DFT results

Task: estimate the HSE06 result for a slab cut parallel to the (11-20) plane of In2SbBi (about 7 Å thick ({110} on the underlying cubic axes), with P for the outermost Bi).
Answer: valence band maximum below the vacuum level 5.1 eV

Q: What does PBEsol give for a (010)-oriented surface of orthorhombic Ga2AlAs3 (No. 44) (18.1 Å film)?
A: The mean nearest-neighbour distance is 2.452 Å, the slab thickness between the outermost nuclei is 16.55 Å and the separation of the closest pair of atoms is 2.432 Å.

Task: estimate the rev-vdW-DF2 result for SnO2 (P63mc).
Answer: atomic volume 13 Å³ per atom
Experimentally, SnO2 (P42/mnm) has a volume of 11.92 Å³/atom (diffraction).

Task: estimate the PBEsol result for the neutral V_O defect (next to 4 Mg and 2 Zn) in monoclinic ordered Mg0.8Zn0.2O (No. 12) (30-atom cell).
Answer: mean radial shift ⟨Δr⟩ of the defect's first neighbours (negative if inward) -0.047 Å and maximum atomic displacement in the host lattice 0.320 Å

Task: estimate the SevenNet-0 (machine-learned potential) result for Sr2ZrTiO6 (Fm-3m).
Answer: atomic volume 13 Å³ per atom

Task: estimate the r²SCAN result for PdNi3Ge2Si2 (Pm).
Answer: electronic DOS in a window of about ±0.4 eV centered on the Fermi energy 0.289 states/eV per atom

Task: estimate the revPBE result for hexagonal YMn6Sn6 (No. 191).
Answer: electronic DOS in a window of about ±0.4 eV centered on the Fermi energy 0.579 states/eV per atom, spin polarisation in the vicinity of the Fermi level -17.88 % and maximum local spin moment 2.402 μB
When YMn6Sn6 (P6/mmm) is measured, the ordered moment is 2.26 μB (single crystal, for Mn, 3 K, saturation magnetization per Mn).

Task: estimate the PBE result for a (010)-oriented surface of orthorhombic ordered RuP0.5As0.5 (No. 26) (19.4 Å film).
Answer: electronic DOS in a window of about ±0.2 eV centered on the Fermi energy 0.546 states/eV per atom

Q: What does r2SCAN+D3(BJ) give for NbWS2Se2 (P-6m2)?
A: The a-axis length is 3.316 Å and the lattice constant c is 12.54 Å.

Q: What does PBE give for monoclinic ordered Cd0.75Zn0.25S0.5Se0.5 (No. 6)?
A: The a-axis length is 7.283 Å, the b is 4.201 Å and the lattice constant c is 7.306 Å.

Q: What does PBE give for the neutral V_Mo defect in α-MoGe2 (24-atom cell)?
A: The electronic DOS in a window of about ±0.4 eV centered on the Fermi energy is 0.264 states/eV per atom.

Q: What does RPBE give for trigonal Ti3CrFe4S8 (No. 164) (remark: doubtful: it includes the strain energy of another functional's geometry)?
A: The ΔH_mix relative to TiFeS2 (P-3m1) and CrFeS2 (P-3m1) is 1.868 meV atom⁻¹.